First-principles data

Ca1 O6 Rb2 Te2 (R-3m)
functional: DFT-r2SCAN
formation energy: -1.84 eV atom⁻¹

Na3Mg2Ga9 (Immm)
functional: DFT-r2SCAN
formation energy: -0.19 eV atom⁻¹

Ni1 O4 Ta1 (I41md)
functional: DFT-r2SCAN
formation energy: -2.19 eV atom⁻¹

rock-salt CaTe (Fm-3m)
functional: DFT-r2SCAN
formation energy: -1.93 eV atom⁻¹
lab value: formation enthalpy -263.6 kJ/mol, or -1.366 eV/atom (B1, 298.15 K)

I3 Rb1 Sr1 (Cmcm)
functional: r2SCAN+rVV10
formation energy: -1.87 eV atom⁻¹

Ge1 In2 S1 (I-42d)
functional: r2SCAN+rVV10
formation energy: -0.33 eV atom⁻¹

RbZn4P3 (P4/mmm)
functional: LAK
formation energy: -0.45 eV atom⁻¹

Al2 O15 Ti7 (C2/m)
functional: DFT-r2SCAN
formation energy: -3.26 eV atom⁻¹

AlTi2V2N3 (P63/mmc)
functional: DFT-r2SCAN
formation energy: -1.43 eV atom⁻¹

Ge1 In2 Te1 (I-42d)
functional: DFT-r2SCAN
formation energy: -0.25 eV atom⁻¹

C15 ZrMo2
functional: DFT-r2SCAN
formation energy: -0.13 eV atom⁻¹
lab value: formation enthalpy -17.4 kJ/mol (powder, high-temperature direct synthesis calorimetry)

Al1 Y2 (Pnma), spin-restricted
functional: DFT-r2SCAN
formation energy: -0.34 eV atom⁻¹

Al3 Ge3 Y1 (R-3)
functional: DFT-r2SCAN
formation energy: -0.35 eV atom⁻¹

Bi2 O21 S6 (P-1)
functional: DFT-r2SCAN
formation energy: -1.36 eV atom⁻¹

Ta4Ni2C (Fd-3m)
functional: DFT-r2SCAN
formation energy: -0.47 eV atom⁻¹

As2 Ca3 P1 (P-62m)
functional: DFT-r2SCAN
formation energy: -1.29 eV atom⁻¹